Calculated properties

According to PBE, trigonal Ga2NP [P3m1] (lattice parameters set to Al2NP values) has a mean distance to the nearest neighbour of 2.056 Å and a mean distance from the Ga site to its first shell of neighbours of 2.049 Å.

According to LDA, orthorhombic CdSb [Pbca] (-1.5% equibiaxial strain in (001)) has an energy relative to the unstrained cell of 3.986 meV/atom and a mean in-plane stress, positive in tension of -1.462 GPa.

According to PBE, orthorhombic Ti2SnO6 [C222] (lattice parameters set to Ti2GeO6 values) (remark: without LO-TO splitting) has a highest zone-center phonon of 1020 cm⁻¹.

According to PET-OMat-S (machine-learned potential), trigonal ordered Ga0.5Al0.5N [P3m1] (+1.5% equibiaxial strain in (11-20)) has a volume of 11.4 Å³ per atom.

At the GFN1-xTB (tight binding) level, orthorhombic ordered W0.5Mo0.5S0.5Se1.5 [Pmn2_1] shows a hole mass (harmonic mean over directions) of 1.198 m_e.

According to PBEsol, triclinic CaZrC4 [P-1] (+2.4% equibiaxial strain in (001)) has a calculated band gap of 0.00 eV.

According to PBEsol, hexagonal ThCo2 [P6/mmm] has a formation energy of -0.23 eV per atom.

At the PET-OMat-S (machine-learned potential) level, orthorhombic Hf2ZrV [Imm2] (-1% equibiaxial strain in (001)) shows a volume of 20.4 Å³ per atom.

According to PBEsol, orthorhombic K2MnS2 [Ibam] (+1.6% [100] uniaxial strain) has a volume of 26.3 Å³ per atom. When unstrained K2MnS2 (Ibam) is measured, the volume is 27.06 Å³/atom (diffraction).

At the optB88-vdW level, orthorhombic TaNbS5 [Amm2] shows a density of states within about 0.2 eV of the Fermi level of 0.604 states/eV per atom.

According to WC, orthorhombic LaAu [Cmcm] has a calculated band gap of 0.00 eV.

According to rigid-ion Morse (force field), tetragonal Ba2SnTiO6 [P4/mmm] (Pmmm initial structure) has an energy relative to the P4/mmm structure of 0.00 meV/atom.

At the PW91 level, Na2CoNiO4 [P-3m1] shows a calculated band gap of 0.00 eV.

According to r2SCAN, Pd2Si [Pnnm] (at 10 GPa) has a longest distance from Si to its first shell of neighbours of 2.774 Å and a change in volume of -6.210 %.

At the r2SCAN level, rhombohedral Al2O3 [R-3] (uniaxial strain ∥ [0001]: +2%, transverse dimensions constant) shows a hole mass (harmonic mean over directions) of 2.114 m_e.

At the PBEsol level, paraelectric LiTaO3 (-1% [0001] uniaxial strain) shows a calculated band gap of 3.28 eV. As measured, unstrained LiTaO3 (R3c) has a band gap of 4.7 eV.